NaSr3SiS3 in P-1 by DFT-HSE06 -> calculated min. direct gap 2.05 eV
Sc2GaTe in P63/mmc, (10-10) surface by the study of adsorption in HSE06 (starting from r²SCAN's structures) -> O adsorption energy (HSE06) -1.95 eV
half-Heusler NbCoSb in F-43m by r²SCAN+rVV10 -> magnetization M 0.3 μ_B/atom
Al2(CN2)3 in Imm2 by DFT-r2SCAN -> magnetization M 0.0 μ_B/atom
Pt3Al2Si4 in P-3m1, (0001) surface by DFT-r2SCAN -> surface energy 0.8 J/m2
Sr4GeN4 in C2/c by r²SCANh -> average volume per atom 18 Å^3/atom
KNaLiTlF6 in P21 by DFT-r2SCAN -> electron self-trapping energy 1.30 eV, depth of the electron polaron state below the conduction band minimum 3.14 eV, energy gain from electron self-localization on a metal or metalloid atom 1.30 eV
K2Au2TiTe4 in I222 by r²SCAN+rVV10 -> E_f -0.7 eV per atom
ThOF2 in P-3c1 by DFT-HSE06 -> calculated min. direct gap 7.18 eV
Th3AsSe2 in Immm by RPBE (remark: +2.86 eV on another face) -> adsorption energy of atomic carbon at the GGA-RPBE level 1.14 eV
AgMg6GaSe8 in F-43m by DFT-r2SCAN -> average volume per atom 26 Å^3/atom
SiTe2 in Ibam by r²SCAN+rVV10 -> D_calc 4.54 g/cm^3, formation energy ΔEcp relative to the most competing phases 32 meV/atom, atomization energy per atom 3.33 eV per atom [measured: SiTe2 (phase not stated): density 4.39 g/cm³]
Ho14Si4As13 in P-3m1, compare: mixture by LDA against the same mixture relaxed again -> LDA energy relative to the mixture of competing phases 31 meV/atom
Ba8Sr7Y9Al8O39N in Pm, site: Y1 by an estimate of Ce³⁺'s light (PBEsol ΔSCF and a learned potential's force constants, scaled to measurement) -> estimated Ce³⁺ 5d→4f emission energy 2.23 eV
NaSc2Ti4Nb4N11 in P-3m1 by DFT-r2SCAN -> average volume per atom 11 Å^3/atom
Sc2Ti6C7 in C2/m by revTPSS -> average volume per atom 11 Å^3/atom
Rb2TeO4 in C2/m by DFT-HSE06 -> magnetization M 0.0 μ_B/atom
CaBi2O(BO3)2 in Pnma by r²SCAN+rVV10 -> magnetization M 0.0 μ_B/atom
SnSe2 in Pca21 by r²SCAN+rVV10 -> D_calc 5.02 g/cm^3, formation energy ΔEcp relative to the most competing phases 75 meV/atom, atomization energy per atom 3.33 eV per atom [measured: SnSe2 (P-3m1): cohesive energy 3.03 eV per atom (heats of formation); SnSe2 (trigonal, P-3m1): density 6.01 g/cm³]
In12AlP13 in R3, light: sun, lifetime: 1, gap: HSE06, bands: semilocal by AMSET (on r²SCAN's bands) -> electron mobility in the cell 2192.7 cm² V⁻¹ s⁻¹, hole drift mobility in the PV cell 142.4 cm² V⁻¹ s⁻¹
HfZr2Si4Se in I-4m2 by DFT-r2SCAN -> E_f -0.9 eV per atom
Ta6W5Bi2 in I4/mmm by DFT-r2SCAN -> K0 104 GPa
Mg3N2 in Ia-3 by DD-r²SCANH -> Eg^dir − Eg (DD-r2SCANH) 0.00 eV
Al in P4132, (110) surface by RPBE -> adsorption energy of atomic oxygen at the GGA-RPBE level -1.44 eV
Mn3Fe2Ge3 in P63/mcm, (11-22) surface by DFT-r2SCAN -> work function φ 4.3 eV
LiAlSnSiN4 in Pc by DFT-r2SCAN -> D_calc 4.38 g/cm^3, formation energy ΔEcp relative to the most competing phases 2 meV/atom, atomization energy per atom 5.00 eV per atom
Hg4Ti6Ta4O25 in P2/c by r²SCAN+U -> magnetization M 0.0 μ_B/atom
CuTa12Mo11O48 in P1 by r²SCAN+U -> K0 212 GPa
AlTe in C2/m by r²SCAN+rVV10 -> magnetization M 0.0 μ_B/atom
Mg3Hf4NbN8 in P-4m2, (100) surface, slab: large by DFT-r2SCAN -> Ead of H using r²SCAN -0.58 eV
Ni5SiBi in I4/mmm by DFT-r2SCAN -> E_f -0.2 eV per atom
Sc2ZrTlP2Se2 in R-3m by DFT-r2SCAN -> K0 74 GPa